How well do first-principles methods describe La2O2Se (P-3m1)?

### Volume
| source | value | notes |
|---|---|---|
| r2SCAN+D3(BJ) | 20.51 Å³/atom | calculated |
| HSEsol | 20.1 Å³/atom | calculated |
| r2SCAN+rVV10 | 20.58 Å³/atom | calculated |
| vdW-DF-cx | 20.26 Å³/atom | calculated |
| DFT (r2SCAN) | 20.81 Å³/atom | calculated |
| MACE-MPA-0 (machine-learned potential) | 20.85 Å³/atom | calculated |
| r2SCAN+D4 | 20.64 Å³/atom | calculated |
| hybrid DFT (HSE06) | 20.58 Å³/atom | calculated |
| DFT (LDA) | 19.69 Å³/atom | calculated |
| PET-MAD-S 1.6 (machine-learned potential) | 20.63 Å³/atom | calculated |
| DFT-PBE | 20.93 Å³/atom | calculated |
| DFT-PBEsol | 20.11 Å³/atom | calculated |
| WC | 20.2 Å³/atom | calculated |
| SevenNet-0+D3(BJ) (machine-learned potential) | 20.34 Å³/atom | calculated |
| lab | 20.44 Å³/atom | diffraction |

### Lattice constant a
| source | value | notes |
|---|---|---|
| DFT-PBE | 4.098 Å | calculated |
| DFT-PBEsol | 4.046 Å | calculated |
| DFT (r2SCAN) | 4.089 Å | calculated |
| lab | 4.07 Å | hexagonal La2O3 type |

### Lattice constant c
| source | value | notes |
|---|---|---|
| DFT (r2SCAN) | 7.166 Å | calculated |
| DFT-PBEsol | 7.093 Å | calculated |
| DFT-PBE | 7.183 Å | calculated |
| lab | 7.124 Å | diffraction |